r2SCAN+U gives O4 Sr1 Ti3 [P2₁] a volume of 12.7 Å³/atom.
DFT (r2SCAN) predicts that CrNb5O4 [P4/mmm] has a volume of 13.1 Å³/atom.
DFT (r2SCAN) gives Ba3 In1 Sb4 Y1 [P2₁/c] (NM calculation) a volume of 39.1 Å³/atom.
r2SCAN+rVV10 predicts that As1 Sb1 Te3 [C2/m] has a volume of 31.1 Å³/atom.
r2SCAN+rVV10 gives Ag2 Cu1 O4 P1 [P1̄] a volume of 12.9 Å³/atom.
r2SCAN+U gives Hf1 O5 Ti2 [P2₁/c] a volume of 11.1 Å³/atom.
r2SCAN+U predicts that Cr1 O2 Sr1 [P4/mmm] has a volume of 13.6 Å³/atom.
r2SCAN+rVV10 predicts that Ga3P4 [P1] has a volume of 20.0 Å³/atom.
r2SCAN+rVV10 predicts that Zn2(CO3)S [P2] has a volume of 12.1 Å³/atom.
DFT (r2SCAN) gives cubic CaTiO₃ a volume of 11.4 Å³/atom. When CaTiO3 (Pnma) is measured, the volume is 11.17 Å³/atom (diffraction).
r2SCAN+rVV10 predicts that O6 Te1 Tl2 [P2₁2₁2₁] has a volume of 13.4 Å³/atom.
DFT (r2SCAN) gives Co4 Si3 [P2₁/m] a volume of 10.4 Å³/atom.
DFT (r2SCAN) gives F6 Hf1 Sr1 [Fm3̄m] a volume of 21.6 Å³/atom. As measured, F6 Hf1 Sr1 (P21/c) has a volume of 15.94 Å³/atom (293 K, diffraction).
DFT (r2SCAN) gives Fe2 Sn1 Ta1 [Fm3̄m] a volume of 14.7 Å³/atom.
DFT (r2SCAN) predicts that O5 Si2 Zn1 [Cccm] has a volume of 14.5 Å³/atom.
r2SCAN+rVV10 predicts that As5 Ge2 Pt1 Sc1 [P4/nmm] has a volume of 19.6 Å³/atom.